{"formula": "Ta7Co6", "sg": "R-3m", "case": "at 6 GPa", "xc": "r2SCAN meta-GGA", "a-axis lattice constant [angstrom]": 4.896, "unit-cell edge length c [angstrom]": 25.85, "crystal density [g cm⁻³]": 15.04, "mean nearest-neighbour distance [angstrom]": 2.519, "shortest Co–neighbor distance in the first coordination shell [angstrom]": 2.391, "first-shell Co bond distance (max.) [angstrom]": 2.979}
{"formula": "MnCoFe₂", "sg": "#123", "case": "+1.5% uniaxial strain along [001]", "xc": "DFT (PBEsol)", "a-axis lattice constant [angstrom]": 2.750, "unit-cell edge length c [angstrom]": 5.727, "crystal density [g cm⁻³]": 8.648, "mean nearest-neighbour distance [angstrom]": 2.413, "shortest Co–neighbor distance in the first coordination shell [angstrom]": 2.419, "first-shell Co bond distance (max.) [angstrom]": 2.419}
{"formula": "tungsten dioxide (WO₂)", "sg": "#88", "xc": "r2SCAN meta-GGA", "remark": "doubtful: two programs disagree under PBEsol", "a-axis lattice constant [angstrom]": 13.88}
{"formula": "half-Heusler LiInSn", "xc": "DFT (PBEsol)", "a-axis lattice constant [angstrom]": 6.668, "crystal density [g cm⁻³]": 5.388, "mean nearest-neighbour distance [angstrom]": 2.887, "expt.": "a = 6.676 Å (powder, diffraction)"}